At the DFT (r2SCAN) level, BaSrSi3O8 (P21/c) shows a net magnetization of 0.0 μ_B/atom.

According to DFT (r2SCAN), Nb2Se3 (P21/m) has a mean atomic volume of 21 Å3/atom. Experiment gives it a volume of 20.02 Å³/atom (diffraction).